Simulation summary

Formula  Symmetry  Case  Method  Volume [Å³ per atom]  experimental value
RuFeAl2  P4/mmm, tetragonal  -  SevenNet-0 (machine-learned potential)  13  -
zinc-blende GaAs  F-43m  -1.6% biaxial strain in the (001) plane  PW91  24  unstrained GaAs (F-43m): volume = 22.59 Å³/atom (diffraction)
K2O6BrCl  Cm  -  SevenNet-l3i5 (machine-learned potential)  18  -
InGa3O6  R3, rhombohedral  -2% biaxial strain parallel to (0001)  PET-OMAD-S (machine-learned potential)  10  -
TiVNbN3  P3m1, trigonal  -  PET-OMat-S (machine-learned potential)  10  -
Cd2Zn8S8TeSe  Pm, monoclinic  +1.5% uniaxial deformation along [100]  PBEsol  22  -
Pt3PdGe2Si2  Pm  -0.75% biaxial strain in the (010) plane  LDA  15  -
MnCu6Fe2F18  P321, trigonal  -  PBE+U  13  -